orthorhombic WCu₄Al intermetallic in Cmmm / MACE-MPA-0 (machine-learned potential) (remark: without LO-TO splitting) / ω_max(Γ) 310 1/cm
cubic CuSnBi intermetallic in F4̄3m, at 3 GPa / DFT-PBEsol (remark: without LO-TO splitting) / ω_max(Γ) 125 1/cm
tetragonal Hf₂RhCu₃ intermetallic in P4mm / PET-OMat-S (machine-learned potential) (remark: without LO-TO splitting) / ω_max(Γ) 193 1/cm
tetragonal Bi₃S₃O₂ in I4/mmm, +2.4% biaxial strain in the (001) plane, other dimensions held / HSE06+D3(BJ) (remark: without LO-TO splitting) / ω_max(Γ) 544 1/cm
tetragonal HfMnAu₄ intermetallic in P4/mmm, at 4 GPa / DFT-PBEsol (remark: without LO-TO splitting) / ω_max(Γ) 196 1/cm
TiAl3-type VPt₃, -0.75% uniaxial strain along [110] / DFT-r2SCAN (remark: without LO-TO splitting) / ω_max(Γ) 194 1/cm
orthorhombic zinc germanium phosphide in Pna2₁ / DFT-PBEsol (remark: without LO-TO splitting) / ω_max(Γ) 387 1/cm [observed: ZnGeP2 (I-42d): highest zone-centre phonon 399 cm⁻¹ (optical phonon spectroscopy)]
rhombohedral lithium silver chloride (Li₄AgCl₅) in R3m, +2% uniaxial strain along [1-100] / DFT-PBEsol (remark: without LO-TO splitting) / ω_max(Γ) 414 1/cm
La2BiO2 in I4/mmm, +2.25% shear strain between [001] and [100] / PET-OMAD-S (machine-learned potential) (remark: without LO-TO splitting) / ω_max(Γ) 447 1/cm
TaCoSi in Cmcm / DFT-PBEsol (remark: without LO-TO splitting) / ω_max(Γ) 484 1/cm
tetragonal cesium beryllium arsenide (CsBe₄As₃) in P4/mmm / PET-OMAD-S (machine-learned potential) (remark: without LO-TO splitting) / ω_max(Γ) 534 1/cm
Cu2Sb-type manganese aluminum germanide, +2% uniaxial strain along [001] / DFT-r2SCAN (remark: without LO-TO splitting) / ω_max(Γ) 323 1/cm
trigonal strontium nitride hydride in P3̄m1, on the lattice of Ba2NH / HISS+SOC (remark: without LO-TO splitting) / ω_max(Γ) 601 1/cm
rhombohedral Sb₄Se₃ in R3̄m, at 1 GPa / PET-OMat-S+D3(BJ) (machine-learned potential) (remark: without LO-TO splitting) / ω_max(Γ) 192 1/cm
tetragonal strontium calcium oxide (SrCaO₂) in P4/mmm, on the lattice of CaCdO2 / PET-OMat-S (machine-learned potential) (remark: without LO-TO splitting) / ω_max(Γ) 442 1/cm
In2SSe2 in Cc / DFT-r2SCAN (remark: without LO-TO splitting) / ω_max(Γ) 347 1/cm